Ba9O30SrTi10 (P4, #75) by HSE06 → computed E_gap 3.4 eV
IrO2 (P4_2/mnm, #136) by BEEF-vdW → formation energy per atom -0.8 eV atom⁻¹; vs expt.: formation enthalpy -241.5 kJ/mol (298 K)
Ce3Ga3Ge2O10S3 (P-62c, #190) by r2SCAN0 → site-resolved spin magnetic moment of Ce 0.94 μB
Cs3Bi2Br9 (P-3m1) by PBE+D3 → computed E_gap 2.5 eV; vs expt.: optical gap 2.62 eV (powder, absorption edge)
C54 Si2Ti by revPBE → bulk modulus B 137 GPa; vs expt.: bulk modulus 148.9 GPa (single crystal, Hill average of Nakamura's measured elastic constants)
USi3 (Pm-3m) by HSE06 → formation energy per atom -0.4 eV atom⁻¹; vs expt.: formation enthalpy -31.6 kcal/mol (298 K)
A15 Nb3Pb by r2SCAN → formation energy per atom 0.0 eV atom⁻¹; vs expt.: formation enthalpy -41.6 kJ/mol (high-temperature direct synthesis calorimetry)
AlB2-type B2Hf (P6/mmm, #191) by MACE-MPA-0 (a learned potential that was trained on PBE), at its own relaxed structure and not DFT's → average volume per atom 10 Å^3/atom; vs expt.: volume 9.90 Å³/atom (diffraction)
Pt5Se4 (P2_1/c, #14) by r2SCAN0 → unit cell dimension a 6.578 angstrom, length of lattice vector b 4.601 angstrom, unit-cell edge length c 11.131 angstrom, β angle 101.89 °; vs expt.: a = 6.584, b = 4.602, c = 11.1 Å (single crystal, X-ray diffraction, on the paper's own axes)
B2 PtSc by vdW-DF2 → formation energy per atom -1.3 eV atom⁻¹; vs expt.: formation enthalpy -209.6 kJ/mol
CuGa3K2Se6 (C2/c, #15) by RPBE → average volume per atom 29 Å^3/atom; vs expt.: volume 26.18 Å³/atom (293 K, diffraction)
rhombohedral B4C, on the r2SCAN structure by PBEsol-1/2 → computed E_gap 2.5 eV; vs expt.: band gap 2.09 eV (boron carbide, exact stoichiometry not stated; later revised value)